{"formula": "Au3O2Rb", "sg": "P-3m1, trigonal", "xc": "PBE0", "theoretical minimum direct band gap [eV]": 3.691}
{"formula": "INaSiSr2", "sg": "P4mm, tetragonal", "case": "+4.5% shear strain between [100] and [001]", "xc": "HSE06", "theoretical minimum direct band gap [eV]": 0.302}
{"formula": "BN", "case": "2D slab, +1.6% biaxial strain in its plane", "xc": "HSE06", "theoretical minimum direct band gap [eV]": 5.992}
{"formula": "α-Ga2O3", "sg": "R-3c, rhombohedral", "measured": "smallest direct gap 5.3 eV (α (corundum))", "xc": "PBEsol", "theoretical minimum direct band gap [eV]": 2.925}
{"formula": "Cd2Se3Zn", "sg": "P3m1, trigonal", "measured": "Cd2Se3Zn (alloy, P63mc): band gap 1.99 eV (295 K, photoluminescence)", "xc": "r²SCAN", "theoretical minimum direct band gap [eV]": 1.104}
{"formula": "TiO2", "sg": "P6222", "measured": "TiO2 (anatase, I41/amd): smallest direct gap 3.98 eV (experiment quoted from earlier work)", "xc": "GLLB-SC", "theoretical minimum direct band gap [eV]": 5.945}
{"formula": "rock-salt AgBr", "measured": "AgBr (phase not stated): smallest direct gap 4.44 eV (4.2 K, exciton peak plus binding energy, optical absorption)", "xc": "GW (G0W0@LDA)", "theoretical minimum direct band gap [eV]": 3.925}
{"formula": "O6PbSr2Zr", "sg": "P4/mmm, tetragonal", "xc": "PBEsol", "theoretical minimum direct band gap [eV]": 1.270}
{"formula": "4H-CSi", "sg": "P63mc, hexagonal", "case": "+1.6% biaxial strain in the (0001) plane", "measured": "unstrained CSi (cubic, F-43m): smallest direct gap 6.0 eV (300 K)", "xc": "HSE06@PBE", "theoretical minimum direct band gap [eV]": 4.383}
{"formula": "Cu3In2AlO6", "sg": "C2/m", "case": "+4.5% biaxial strain in the (010) plane, other dimensions held", "xc": "PBEsol", "theoretical minimum direct band gap [eV]": 0.803}
{"formula": "FeSi-type OsSi", "sg": "P213", "measured": "band gap 0.34 eV (direct)", "xc": "RPBE", "theoretical minimum direct band gap [eV]": 0.547}
{"formula": "Ta3VO10", "sg": "Amm2", "xc": "HSEsol", "theoretical minimum direct band gap [eV]": 3.444}
{"formula": "CdPb5Te6", "sg": "C2/m, monoclinic", "xc": "HSEsol", "theoretical minimum direct band gap [eV]": 1.332}
{"formula": "AuCl", "case": "2D slab, on the lattice of AuBr", "xc": "revPBE+D3(BJ)", "theoretical minimum direct band gap [eV]": 2.141}
{"formula": "low cristobalite (O2Si)", "measured": "O2Si (P42/mnm): optical gap 8.75 eV (single crystal, 290 K, optical absorption threshold)", "xc": "PBEsol", "theoretical minimum direct band gap [eV]": 5.552}
{"formula": "ordered Ge2.5Si0.5N4", "sg": "R-3m, rhombohedral", "case": "-1.6% biaxial strain in the (0001) plane", "xc": "PBE0@PBE", "theoretical minimum direct band gap [eV]": 4.138}